Calculated properties

ordered K1.5Na0.5MoO4 (C2/c) | r2SCAN | distance to the next valence band: 0.00 eV
Nb14RhGa (Cmmm) | r2SCAN | mean Bader charge (Nb): 0.16 e | mean Bader charge (Rh): -1.46 e | mean Bader charge (Ga): -0.79 e
Fe3Ni2 (Pmna) | r2SCAN | net moment: 1.96 μB/atom; vs observed: Fe0.6Ni0.4 (alloy, Fm-3m): saturation moment per atom = 1.78 μB (magnetisation)
ZrVRh6 (P4/mmm) | r2SCAN | colour CIELAB (L*): 86 | colour CIELAB (a*): 1 | colour CIELAB (b*): 5 | colour CIELAB (C*): 5
AgBiSnTe3 (P2_1/m) | r2SCAN+rVV10 | mean Bader charge (Ag): 0.09 e | mean Bader charge (Bi): 0.78 e | mean Bader charge (Sn): 0.74 e | mean Bader charge (Te): -0.54 e
Sr2IrAu3Ga4 (P-4m2) | r2SCAN | colour CIELAB (L*): 83 | colour CIELAB (a*): 1 | colour CIELAB (b*): 7 | colour CIELAB (C*): 8
Pd3CuSb8 (R-3), 121Sb Mössbauer spectrum | r2SCAN | mean isomer shift against InSb: -1.38 mm/s
Er4Sb3 (I-43d) | r2SCAN+rVV10 | elastic constant (C11): 139 GPa | elastic constant (C12): 46.5 GPa | elastic constant (C44): 29.8 GPa
Zr4PtSi (P4/mcc) | r2SCAN | mean Bader charge (Zr): 0.91 e | mean Bader charge (Pt): -1.88 e | mean Bader charge (Si): -1.75 e
Mg3MnCo8 (R3m) | r2SCAN | nearest neighbours (Co–Co): 2.38 Å | nearest neighbours (Mg–Co): 2.76 Å | nearest neighbours (Mn–Co): 2.76 Å
Li2ClF (P4/nmm) | r2SCAN | mean Bader basin volume (Li): 3.3 Å³ | mean Bader basin volume (Cl): 29.8 Å³ | mean Bader basin volume (F): 14.6 Å³
RbLuTe2 (P6_3/mmc) | r2SCAN shifted to the HSE06 gap + spin-orbit coupling | refractive index at 589 nm (across c): 2.83 | refractive index at 589 nm (along c): 2.59